{"formula": "Sn3Se2I2", "sg": "C2/m, #12", "xc": "r2SCAN+rVV10", "atomic volume [A^3/atom]": 34.2}
{"formula": "BaCa2PSb", "sg": "P4mm, #99", "xc": "r²SCAN", "atomic volume [A^3/atom]": 38.3}
{"formula": "α-quartz GeO2", "sg": "P3121", "case": "+3% biaxial strain in the (0001) plane", "xc": "PET-OMAD-S (machine-learned potential)", "atomic volume [A^3/atom]": 14.2, "observed": "unstrained GeO2 (P3121): volume 13.54 Å³/atom (298 K, diffraction)"}
{"formula": "Y3SbTe2", "sg": "Immm, #71", "xc": "HSEsol", "atomic volume [A^3/atom]": 28.4}
{"formula": "Mg2BeZn3Te6", "sg": "P3m1, #156", "xc": "PET-OMat-S (machine-learned potential)", "atomic volume [A^3/atom]": 30.0}
{"formula": "In2Al2As3Bi", "sg": "Amm2, #38", "xc": "DFT-LDA", "atomic volume [A^3/atom]": 26.8}
{"formula": "LuOBr", "sg": "P4/nmm", "xc": "r²SCAN", "atomic volume [A^3/atom]": 20.2, "observed": "volume 19.73 Å³/atom (293 K, diffraction)"}
{"formula": "Ba2H2BrI", "sg": "P4mm, #99", "xc": "r2SCAN+D3(BJ)", "atomic volume [A^3/atom]": 27.1}
{"formula": "HfNi2Si2", "sg": "I4/mmm", "xc": "HSE", "atomic volume [A^3/atom]": 13.4}
{"formula": "Zn3HgSe4", "sg": "P-43m", "xc": "PET-MAD-S 1.6+D3(BJ) (machine-learned potential)", "atomic volume [A^3/atom]": 23.9}
{"formula": "La4Pt2Zn3Ag3", "sg": "Fmm2, #42", "xc": "GGA-PBEsol", "atomic volume [A^3/atom]": 22.5}
{"formula": "hcp Au", "sg": "P63/mmc, #194", "case": "hcp (A3) input geometry", "xc": "PET-OMAD-S (machine-learned potential)", "atomic volume [A^3/atom]": 17.0, "observed": "volume 17.77 Å³/atom (diffraction)"}
{"formula": "Ga5N4As", "sg": "R3m, #160", "xc": "r²SCAN", "atomic volume [A^3/atom]": 13.3}
{"formula": "Ta2Nb2AsBi3", "sg": "Pmm2", "xc": "HSE", "atomic volume [A^3/atom]": 21.2}
{"formula": "CeFeGe3", "sg": "I4mm, #107", "case": "ε_[001] = -1%, uniaxial", "xc": "r²SCAN", "atomic volume [A^3/atom]": 17.9}
{"formula": "YbOCl", "sg": "R-3m, #166", "case": "2 GPa", "xc": "DFT-LDA", "atomic volume [A^3/atom]": 16.6}
{"formula": "TeS2", "sg": "C2, #5", "xc": "PET-MAD-S 1.6+D3(BJ) (machine-learned potential)", "remark": "doubtful: it relaxed to a cell whose proportions differ from the given one's by over 8%", "atomic volume [A^3/atom]": 25.9}
{"formula": "WRu3Al2", "sg": "P4/mmm, #123", "xc": "r²SCAN", "atomic volume [A^3/atom]": 13.8}
{"formula": "Ga4BiAs3", "sg": "P-43m, #215", "xc": "HSE", "atomic volume [A^3/atom]": 24.8}
{"formula": "NdNi4Ag", "sg": "F-43m, #216", "xc": "PET-OMat-S (machine-learned potential)", "atomic volume [A^3/atom]": 14.7}
{"formula": "Ca2TeBr2", "sg": "C2/m", "xc": "r2SCAN+rVV10", "atomic volume [A^3/atom]": 32.3}
{"formula": "SrCaSi4", "sg": "P-3m1", "xc": "GGA-PBEsol", "atomic volume [A^3/atom]": 21.8}
{"formula": "HgS", "sg": "P42/mnm, #136", "xc": "PET-OMat-S (machine-learned potential)", "atomic volume [A^3/atom]": 28.4, "observed": "HgS (F-43m): volume 25.05 Å³/atom (diffraction)"}
{"formula": "YMgAl4", "sg": "F-43m", "xc": "r2SCAN+D3(BJ)", "atomic volume [A^3/atom]": 19.1}